{"formula": "MnAg2Cl4", "sg": "P-42m", "xc": "r2SCAN+U+rVV10", "calculated least direct gap [eV]": 2.61}
{"formula": "FeKBr3", "sg": "Pnma", "xc": "r2SCAN+U+rVV10", "largest altermagnetic splitting [eV]": 0.07, "mean altermagnetic splitting [eV]": 0.006, "lead of the best altermagnetic order over the best other [meV per magnetic atom]": 0.1}
{"formula": "ZrNCl", "sg": "R-3m", "measured": "volume 17.29 Å³/atom (diffraction)", "xc": "PBE", "volume [Å³ per atom]": 19.6}
{"formula": "Rb3CuCl5", "sg": "C2/c", "xc": "r2SCAN+rVV10", "volume [Å³ per atom]": 29.0}
{"formula": "RbSb2O3I", "sg": "R3m", "xc": "HSE06", "calculated band gap [eV]": 3.41}
{"formula": "IrPtF8", "sg": "P-1", "xc": "r²SCAN", "energy of formation [eV per atom]": -1.45}
{"formula": "LiMgH3F6", "sg": "R-3m", "xc": "PBE", "volume [Å³ per atom]": 12.0}
{"formula": "MnNiAc2O6", "sg": "I4/m", "xc": "r2SCAN+U fit to orders, mean field", "mean-field Curie temperature by the fit to orders [K]": 495}
{"formula": "C15 Pt2Gd", "xc": "PBE", "shear modulus [GPa]": 73, "Young's modulus [GPa]": 189}
{"formula": "ReLaRa2O6", "sg": "Fm-3m", "xc": "HSE06", "calculated least direct gap [eV]": 0.84, "density [g/cm³]": 8.91, "energy above competing phases [meV/atom]": -14}
{"formula": "NbBaNa3O5", "sg": "C2/m", "xc": "r2SCAN+rVV10", "energy of formation [eV per atom]": -2.55}
{"formula": "IrSr2K3O6", "sg": "C2/m", "xc": "r²SCAN", "net moment [μB per atom]": 0.00}
{"formula": "SnNi3B", "sg": "Pm-3m", "xc": "r²SCAN", "density [g/cm³]": 8.68, "energy above competing phases [meV/atom]": 120, "cohesive energy [eV/atom]": 4.82, "states at Fermi level [per eV per atom]": 0.37}
{"formula": "AgSbS2", "sg": "Fdd2", "measured": "AgSbS2 (miargyrite, C2/c): density 5.25 g/cm³ (specific gravity of mineral); AgSbS2 (miargyrite, monoclinic, Cc): band gap 1.72 eV (powder, diffuse reflectance spectroscopy)", "xc": "HSE06+D3", "calculated least direct gap [eV]": 1.12, "density [g/cm³]": 5.87, "energy above competing phases [meV/atom]": 11}
{"formula": "Bi4Pt3Nd3", "sg": "R3m", "xc": "r²SCAN", "density [g/cm³]": 10.99, "energy above competing phases [meV/atom]": 187, "states at Fermi level [per eV per atom]": 0.61}
{"formula": "Mn5F16", "sg": "P-1", "xc": "r2SCAN+U", "net moment [μB per atom]": 0.90}
{"formula": "GdCd4In", "sg": "F-43m", "xc": "r²SCAN", "volume [Å³ per atom]": 24.1}
{"formula": "RhLi5O4", "sg": "C2/m", "xc": "r²SCAN", "net moment [μB per atom]": 0.00}
{"formula": "CaHfB2O6", "sg": "R-3c", "xc": "PBE", "density [g/cm³]": 4.79, "energy above competing phases [meV/atom]": 10, "cohesive energy [eV/atom]": 6.90}
{"formula": "UCu2Cl6", "sg": "P-62m", "xc": "r2SCAN+rVV10", "energy of formation [eV per atom]": -1.41}
{"formula": "HgTl2Sb2Te5", "sg": "Cm", "xc": "r2SCAN+rVV10", "density [g/cm³]": 7.34, "energy above competing phases [meV/atom]": 18, "cohesive energy [eV/atom]": 2.56}
{"formula": "PtRu8W", "sg": "Amm2", "xc": "r²SCAN", "bulk modulus [GPa]": 333}
{"formula": "HgP2", "sg": "Pna21", "xc": "r2SCAN+rVV10", "volume [Å³ per atom]": 22.7}
{"formula": "Tl2CaC2O6", "sg": "R-3m", "xc": "HSE06", "calculated least direct gap [eV]": 4.94}
{"formula": "LiTaB2O6", "sg": "R-3", "xc": "r²SCAN", "energy of formation [eV per atom]": -2.73}
{"formula": "BeMn2N2", "sg": "I4/mmm", "xc": "r²SCAN", "density [g/cm³]": 3.54, "cohesive energy [eV/atom]": 4.52}
{"formula": "RuP3", "sg": "P-1", "xc": "HSE06", "volume [Å³ per atom]": 15.0}
{"formula": "orthorhombic FeYO3", "sg": "Pnma", "case": "transition: Néel", "measured": "Néel temperature 643 K (orthoferrite, canted antiferromagnet, printed as Tc)", "xc": "r2SCAN linear response, Monte Carlo", "Néel temperature by linear response [K]": 632}
{"formula": "beta-Fe2O5P", "sg": "I41/amd", "measured": "Fe2O5P (α, Pnma): density 4.039 g/cm³ (single crystal)", "xc": "PBE", "density [g/cm³]": 4.03, "energy above competing phases [meV/atom]": -11, "cohesive energy [eV/atom]": 5.27, "states at Fermi level [per eV per atom]": 0.12}
{"formula": "CrO", "sg": "P2/c", "xc": "r2SCAN+U", "density [g/cm³]": 4.91, "energy above competing phases [meV/atom]": 124}
{"formula": "GaAuZn2O4", "sg": "R3m", "xc": "r²SCAN", "density [g/cm³]": 8.00, "energy above competing phases [meV/atom]": 53, "cohesive energy [eV/atom]": 4.03}
{"formula": "InPd2As", "sg": "P4/mmm", "xc": "r²SCAN", "net moment [μB per atom]": 0.00}